Br6 Sr1 Th1 (space group R-3, no. 148) by optB88-vdW → calculated direct band gap 3.907 eV
Mg3ZnTe4 (space group P-43m), +4.5% biaxial strain in the (111) plane, other dimensions held by HISS → calculated direct band gap 2.633 eV
Pb3Ge2SeTe4 (space group R3m), on the lattice of Pb3Sn2SeTe4 by r2SCAN meta-GGA → calculated direct band gap 0.973 eV
Ba1 N4 Sr1 Ti2 (space group P4mm, no. 99) by DFT (PBEsol) → calculated direct band gap 0.725 eV
Hg1 S1 Te2 Zn2 (space group Imm2, no. 44), fixed Cd2HgSTe2 cell by HSE06 hybrid DFT → calculated direct band gap 0.718 eV
Ca2MoO5 (space group C2), at 9 GPa by HSEsol → calculated direct band gap 4.692 eV
GaSe (space group Pnnm) by DFT (PBEsol) → calculated direct band gap 1.602 eV; vs lab value: GaSe (mixed γ-ε): smallest direct gap 2.13 eV (single crystal, 1.5 K, at zone centre, mixed γ-ε stacking, exciton series fit)
Cu1 Ga1 Hg2 S4 (space group I-4, no. 82) by rMGGAC → calculated direct band gap 0.473 eV
Be2 Cd1 Te6 Zn3 (space group P3m1, no. 156) by DFT (PBEsol) → calculated direct band gap 1.315 eV
strontium pyrophosphate (Sr2P2O7) (space group C2/m, no. 12), shear strain of +2.25% between the [001] and [010] directions by DSH → calculated direct band gap 9.555 eV
Br4 Cl1 I1 La2 (space group Amm2, no. 38), pressure: 2 GPa by HSE06 hybrid DFT → calculated direct band gap 3.305 eV
Al1 N2 Sc1 (space group P4/nmm, no. 129), pressure: 4.5 GPa by DFT-LDA (remark: doubtful: the gap is so narrow that the bands may be crossed or inverted) → calculated direct band gap 0.111 eV
orthorhombic bismuth(III) sulfide by TASK → calculated direct band gap 2.384 eV; vs lab value: Bi2S3 (Pnma): smallest direct gap 1.7 eV (electrodeposited film)
As1 Nb1 O4 (space group I41/a, no. 88) by HSE06 hybrid DFT → calculated direct band gap 3.104 eV
GaAl2N3 (space group Immm), -1.6% uniaxial strain along [010] by DFT-LDA → calculated direct band gap 2.599 eV; vs lab value: GaAl2N3 (alloy, P63mc): band gap 4.87 eV (film, optical transmittance and reflectance)
Ga3 Os1 (space group P42/mnm, no. 136) by DFT-LDA → calculated direct band gap 0.815 eV
NaS (space group P-1) by HSE06 hybrid DFT → calculated direct band gap 2.993 eV
Ag2 Fr1 Rb1 Te2 (space group P-3m1, no. 164) by r²SCANh → calculated direct band gap 1.366 eV
wurtzite beryllium oxide, +2% biaxial strain parallel to (10-10), zero out-of-plane strain by DD-RSH-CAM → calculated direct band gap 11.42 eV; vs lab value: unstrained BeO (wurtzite, P63mc): band gap 10.6 eV
Cd1 O3 Sr2 (space group Immm, no. 71) by DFT (PBEsol) → calculated direct band gap 2.201 eV
NaK3ZrSe4 (space group P-43m), on the lattice of NaAg3ZrSe4 by r²SCAN0 → calculated direct band gap 3.480 eV
Li1 Pb1 Rh1 Ti1 (space group F-43m, no. 216), pressure: 2.5 GPa by HSE06 hybrid DFT → calculated direct band gap 2.037 eV
Cd1 Mg5 O8 Zn2 (space group P4/mmm, no. 123), pressure: 5 GPa by HSE06 hybrid DFT → calculated direct band gap 4.456 eV
Mg2SiO4 (space group I-42d), at 3 GPa by HSE06 hybrid DFT → calculated direct band gap 6.930 eV; vs lab value: Mg2SiO4 (forsterite, Pnma) at ambient pressure: band gap 8.8 eV
alpha-titanium nitride bromide (space group Pmmn, no. 59) by rev-vdW-DF2 → calculated direct band gap 0.582 eV
TiPtS3Se (space group P3m1) by HISS+SOC → calculated direct band gap 1.022 eV
Cd2 S1 Se2 Zn1 (space group Imm2, no. 44) by HISS+SOC → calculated direct band gap 2.131 eV
Be2 Cd2 Hg1 S6 Zn1 (space group Cm, no. 8) by DD-r²SCANH → calculated direct band gap 2.803 eV
Al2 As2 Ga1 Sb1 (space group I-4m2, no. 119), +0.75% axial strain in the [100] direction by DD-r²SCANH → calculated direct band gap 1.705 eV
R-niobium(V) oxide, -2% axial strain in the [001] direction by HSE06 hybrid DFT → calculated direct band gap 4.434 eV, E(ε) − E(0) 3.854 meV/atom, uniaxial stress σ (positive in tension) -4.681 GPa; vs lab value: unstrained Nb2O5 (orthorhombic, Pbam): band gap 3.5 eV
NiAs-type magnesium selenide by r²SCAN+SOC → calculated direct band gap 3.123 eV; vs lab value: MgSe (zinc blende, F-43m): band gap 4.05 eV (300 K)
Pb3Hg2SSe4 (space group R3m) by DFT-LDA (remark: doubtful: the gap is so narrow that the bands may be crossed or inverted) → calculated direct band gap 0.093 eV